Mg2Zn5CdO8 [Pm] was studied in MACE-MPA-0+D3(BJ) (machine-learned potential), where its S-wave velocity of the polycrystalline material equals 2.675 km/s and its θ_D from elastic constants equals 386.1 K.
A two-dimensional structure of ZrSSe [P3m1] (thickness of 3 layers) was studied in r²SCAN+D3(BJ), where its directional harmonic mean hole mass ⟨1/m_h*⟩⁻¹ equals 0.243 m_0.
A neutral Co-on-Al antisite defect (next to 6 Al, 4 Co and 4 Ir) in IrCoCuAl3 [P4mm] (cell size N_atoms = 24) was studied in DFT-r2SCAN, where its average outward displacement of the defect's nearest neighbors equals -0.005 Å and its largest atomic shift in the host crystal equals 0.044 Å.
a (010)-oriented HfTiVN3 surface [Imm2] (6.5 Å thin film) was studied in optB88-vdW, where its N(E) within ~0.2 eV of E_F equals 0.492 states/eV per atom.
Within DFT-PBE, HfZrSi4 [Pmma] is found to have a volume per atom of 16.6 Å3/atom.
Within PET-MAD-S 1.6 (machine-learned potential), Se at the Te position (next to 2 Pb and 4 Sn) in PbSnTe2 [P4/mmm] (1 out of 16) is found to have a ΔE_sub of -0.14 eV.
The (11-20) surface of SnSi5 [P3m1] (8.0 Å film, hydrogen-capped) was studied in HSE06@PBE, where its calculated band-gap energy equals 1.80 eV.
Within SevenNet-l3i5 (machine-learned potential), LaY [P-6m2] is found to have a volume per atom of 35.0 Å3/atom.
Cd4Te3S [P-43m] was studied in DFT (LDA), where its ΔE_mix vs. F-43m CdS and F-43m CdTe equals 26.72 meV per atom.
Zn substituting for Fe in VWFe4Al2 [P4/mmm] (1 in 16) was studied in DFT-PBEsol, where its M_tot per cell equals 3.058 μ_B and its largest on-site spin moment equals 0.781 μ_B.
Within MACE-MPA-0 (machine-learned potential), HfSc5FeSb2 [Amm2] is found to have a S-wave velocity of the polycrystalline material of 2.633 km/s and a θ_D from elastic constants of 312.9 K.
A two-dimensional structure of VSe2 (vanadium diselenide) [P-3m1] (thickness of 2 layers) was studied in rev-vdW-DF2, where its cleavage energy E_cl equals 0.39 J m⁻².
Within DFT-PBE, Pb at the Al position in AlBN2 [P-4m2] (1 out of 8) is found to have a unit cell dimension a of 2.847 Å, a cell parameter along the c axis of 4.240 Å, an average nearest-neighbor distance at the 4-coordinate dopant site of 2.163 Å and a ΔV/V (per-atom volumes) of 4.889 %.
Within DFT-PBE, Ba2SrSnHf4O12 [I4/mmm] is found to have a heat of formation of -3.16 eV per atom.
a (010)-oriented FeAsCl surface [Pmn2_1] (5.7 Å thin film) was studied in DFT-PBE (remark: doubtful), where its electron affinity equals 4.70 eV.
A two-dimensional structure of beta-zirconium nitride chloride (thickness of 3 layers) was studied in PBE+D3(BJ), where its cleavage energy E_cl equals 0.29 J m⁻².
Within PET-OMat-S (machine-learned potential), trigonal lithium niobate is found to have a volume per atom of 11.1 Å3/atom. In the lab, it shows a volume of 10.55 Å³/atom (diffraction).
Within PBE+D3(BJ), a neutral S vacancy (site 2 of 4) in Hf3ZrS8 [P-3m1] (36-atom cell, from the pure elements) is found to have a formation energy of 4.07 eV.
Y4PS3 [Pm-3m] was studied in DFT-PBE, where its volume per atom equals 21.5 Å3/atom.
Within HSEsol, normal spinel magnesium orthotitanate [Fd-3m] is found to have a calculated widest DOS gap near the Fermi level E_F of 6.298 eV and a calculated gap between the highest occupied and lowest unoccupied levels of 6.298 eV.
Within DFT-PBE, NiAgAl3 [P3m1] is found to have a volume per atom of 15.8 Å3/atom.
Within CHGNet 0.3.0 (machine-learned potential), a (11-20)-oriented GaAlN2 surface [R3m] (7.8 Å thin film) is found to have a surface energy per unit area of 1.33 J m⁻².
Within PBE+D3(BJ), Au3Cu2BiIn2Sn [P3m1] is found to have a heat of formation of 0.02 eV per atom.
A neutral missing O atom (site 1 of 4) in Sn3GeO8 [Pmmm] (cell size N_atoms = 24) was studied in vdW-DF-C09, where its calculated widest DOS gap near the Fermi level E_F equals 0.784 eV and its calculated gap between the highest occupied and lowest unoccupied levels equals 0.784 eV.
A sheet of Bi2Te3 [R-3m] (2 layers) was studied in HSE03, where its calculated band-gap energy equals 0.77 eV. Experiment gives Bi2Te3 (R-3m) a band gap of 0.1 eV (film, 2 layers, Scanning tunnelling spectroscopy).
Within DFT-PBE, a (100)-oriented Hf2VC3 surface [C2/m] (20.3 Å thin film) is found to have a mean distance to the closest neighbouring atom of 2.170 Å, a geometric slab thickness excluding atomic radii of 18.14 Å and a minimum atomic pair distance r_min of 1.958 Å.
Within PET-OMAD-S (machine-learned potential), the (110) surface of HfZr2N3 [I4/mmm] (9.2 Å film) is found to have a surface energy per unit area of 1.42 J m⁻².
The (0001) surface of covellite CuS [P63/mmc] (21.6 Å film) was studied in DFT-PBEsol, where its mean distance to the closest neighbouring atom equals 2.197 Å, its geometric slab thickness excluding atomic radii equals 18.87 Å and its minimum atomic pair distance r_min equals 2.109 Å.
Within HSE06+D3(BJ), Al2TaNbN4O2 [P1] is found to have a calculated widest DOS gap near the Fermi level E_F of 4.032 eV and a calculated gap between the highest occupied and lowest unoccupied levels of 4.032 eV.
ω-titanium was studied in spline MEAM (force field), where its volume per atom equals 17.2 Å3/atom. In the lab, Ti (P63/mmc) shows a volume of 17.66 Å³/atom (diffraction).
TiW2SnS8 [C2/m] was studied in DFT-PBE, where its volume per atom equals 21.2 Å3/atom.
WTiSi2 [Imm2] was studied in MACE-MPA-0 (machine-learned potential), where its min. optical phonon freq. at Γ (imag. as negative) equals -129.9 cm-1.